Calculated properties

PNbSe4 (Cmmm, #65)
functional: PET-MAD-S 1.6 (machine-learned potential)
energy of formation: -0.23 eV/atom

Pb2SnTiO6 (Pmm2), -0.8% biaxial strain in the (001) plane
functional: PBE
lattice constant a: 3.844 Å
lattice constant b: 7.685 Å
lattice constant c: 5.032 Å
density: 7.562 g/cm³
mean distance to the nearest neighbour: 2.039 Å
shortest distance from Ti to its first shell of neighbours: 1.739 Å

InGa2PAs2 (I-4m2, #119)
functional: LDA
volume: 23.0 Å³/atom

ordered Cd0.25Hg0.25Zn0.5S (P3m1, #156), -1% (0001) biaxial strain
functional: PBE
calculated band gap: 0.69 eV

ordered CaMg0.5Zn1.5O3 (R3, #146)
functional: SevenNet-l3i5 (machine-learned potential)
elastic constant C44: 29.78 GPa

SiGeN2O (Cc, #9), uniaxial strain ∥ [100]: +1%
functional: HSE06@PBE
calculated smallest direct gap: 5.100 eV

FeCo2Pt (Fm-3m, #225)
functional: PET-OMat-S (machine-learned potential)
lowest optical phonon at the zone centre (negative if imaginary): 159.6 cm⁻¹

MnP-type CoP
functional: LDA
volume: 10.9 Å³/atom
experiment: volume = 11.66 Å³/atom (diffraction)

WMo2 (Fmmm, #69)
functional: LDA
density of states within about 0.2 eV of the Fermi level: 0.558 states/eV per atom
mean Fermi velocity: 7.561 10⁵ m/s

Ta2NbPO2 (Pm, #6)
functional: PBEsol
density of states within about 0.2 eV of the Fermi level: 0.387 states/eV per atom

ordered In0.5Al1.5O3 (R3, #146)
functional: optB88-vdW
hole mass (harmonic mean over directions): 2.362 m_e

wurtzite AlAs (P63mc), -3% biaxial strain in the (10-10) plane, other dimensions held
functional: PBE0
calculated smallest direct gap: 3.116 eV
experiment: unstrained AlAs (zincblende, F-43m): smallest direct gap = 3.14 eV (300 K, transmission)

Mg2OsH6 (Fm-3m), +3% biaxial strain in the (111) plane
functional: HSE06@PBE
calculated band gap: 4.52 eV

W2MoO9 (Cmmm, #65)
functional: PW91
calculated smallest direct gap: 0.563 eV

Mn2Rh3Au3 (P-4m2, #115)
functional: PBEsol
calculated band gap: 0.00 eV

ordered Rb0.5Li0.5TaO3 (Fm-3m, #225)
functional: PBEsol
shear modulus (Hill average): 122.5 GPa
Young's modulus (Hill average): 306.4 GPa
elastic constant C11: 454.4 GPa
elastic constant C12: 80.70 GPa
elastic constant C44: 91.70 GPa